Ga4PAsSb2 (Cm) by PET-OMat-S (machine-learned potential) -> cell volume per atom 25.9 Å3/atom
zinc-blende InP (F-43m), (110) surface, 6.2 Å film by PBE0@PBE -> E_vac − E_CBM 4.13 eV; vs expt.: electron affinity = 4.4 eV ((110) face, derived from the photoelectric threshold)
Ta9Co2S6 (P-62m) by SevenNet-l3i5 (machine-learned potential) -> ΔE_f -0.76 eV atom⁻¹
monoclinic HfO2 (P21/c), (010) surface, 7.7 Å film by PBEsol -> E_vac − E_CBM 1.88 eV; vs expt.: HfO2 (phase not stated): electron affinity = 2.7 eV
ordered Sn0.125Si0.375Ge0.5 (R3m) by GFN1-xTB (tight binding) -> electronic density of states near the Fermi level (within about 0.4 eV) 0.086 states/eV per atom
CoNiSi2(010) (Pmc21), 17.2 Å thin film by PBE -> electronic density of states near the Fermi level (within about 0.2 eV) 0.416 states/eV per atom
NiFe, (101) film, about 10 Å thick, with Pt for the outermost Fe by PBEsol -> net spin moment 1.15 μB per atom
vacancy-ordered double perovskite rubidium hexabromotellurate(IV) by PBE+D3(BJ) (remark: doubtful: it includes the strain energy of another functional's geometry) -> ΔE_f -1.29 eV atom⁻¹
MnFePdPt5 (Amm2) by LAK -> net spin moment 1.26 μB per atom
metallic silver, Cu(Ag) center, 1 out of 27 by PBEsol (remark: doubtful) -> electronic density of states near the Fermi level (within about 0.4 eV) 0.324 states/eV per atom
HfSnS4(110) (Imma), 7.8 Å thin film by PBE -> surface energy 0.35 J m⁻²
CdHg2Zn2Te5 (Cm) by PBE -> electron effective mass m* 0.05 m_e
LaTeF(100) (P4/nmm), 4.3 Å thin film by HSE06 -> E_vac − E_CBM 2.99 eV
GeSi5C6 (P3m1), v(Si)⁰ center (site 3 of 5), 48-atom simulation cell by r2SCAN -> mean outward relaxation of the nearest neighbours around the defect 0.271 angstrom, max. displacement of host atoms 0.325 angstrom
palladium monosilicide (P213) by MACE-MPA-0 (machine-learned potential) -> cell volume per atom 14.2 Å3/atom; vs expt.: PdSi (Pnma): volume = 14.65 Å³/atom (diffraction)
Al2CS(11-20) (R3m), 6.9 Å thin film by PBEsol -> ionization potential 4.90 eV
Sr2ZnN2 (I4/mmm), Bi(Sr) center, 1 out of 10 by PBE (remark: doubtful: it includes the strain energy of another functional's geometry) -> ΔE_sub 2.96 eV
Cu3Au-type Cu3Pt(111), 10.6 Å thin film by PBEsol -> average nearest-neighbor distance ⟨d_NN⟩ 2.568 angstrom, film thickness (nucleus to nucleus) 8.448 angstrom, minimum atomic pair distance r_min 2.544 angstrom
ordered MoS1.5Te0.5 (P21/m), two-dimensional crystal, 2 monolayers by HSE06 -> calculated E_gap 1.63 eV
TaSiC2 (P-4m2) by PBE -> electronic density of states near the Fermi level (within about 0.4 eV) 0.513 states/eV per atom
Cs2PbO3 (Cmc21), Sn(Pb) center, 1 out of 6 by vdW-DF2 (remark: doubtful: it includes the strain energy of another functional's geometry) -> ΔE_sub -1.93 eV
Ti3MoN2 (Imm2), (100) surface, 8.3 Å film by LDA -> electron work function 3.83 eV
BiSi2NbO8 (I-4m2), (100) surface, 3.4 Å film by PBE -> average nearest-neighbor distance ⟨d_NN⟩ 1.726 angstrom, film thickness (nucleus to nucleus) 2.604 angstrom, minimum atomic pair distance r_min 1.623 angstrom
Si4GeC2Sn (Cm) by rev-vdW-DF2 (remark: doubtful: it includes the strain energy of another functional's geometry) -> E_mix (ref. Si4Ge3Sn and Si4C3Sn, both P3m1) 106.4 meV/atom
Mo2S2SeTe (P3m1), Sb(Mo) center (site 4 of 4), 1 out of 12 by r²SCAN+rVV10 -> length of lattice vector a 3.356 angstrom, c-axis lattice parameter 25.75 angstrom, average of the 6 shortest interatomic distances from the doping site 2.627 angstrom, change in average atomic volume 2.514 %
monoclinic AlGaO3(100), 11.8 Å thin film by PBEsol -> E_vac − E_CBM 3.93 eV
ordered Hf0.75Zr0.25Mn2 (P3m1) by PET-OMat-S (machine-learned potential) -> bulk modulus 152 GPa
copper indium disulfide (P63/mmc), Zn(In) center, 1 out of 8 by PBEsol -> ΔE_sub 0.92 eV
AgAuTe (Cmcm) by PBEsol -> ΔE_f 0.07 eV atom⁻¹
Mo4S3Se3Te2 (P3m1), Te(Se)⁰ center (site 1 of 3), pure-element reservoirs, 36-atom supercell by LDA (remark: doubtful: it includes the strain energy of another functional's geometry) -> ΔE_f 0.81 eV
wurtzite GaAs (P63mc), (11-20) surface, 8.0 Å film by Tersoff (force field) -> surface energy 0.92 J m⁻²; vs expt.: GaAs (zinc-blende, F-43m): surface energy = 0.86 J/m² ((110) face)
LiAgGa2Te4 (I-4) by r2SCAN -> length of lattice vector a 6.364 angstrom, c-axis lattice parameter 11.97 angstrom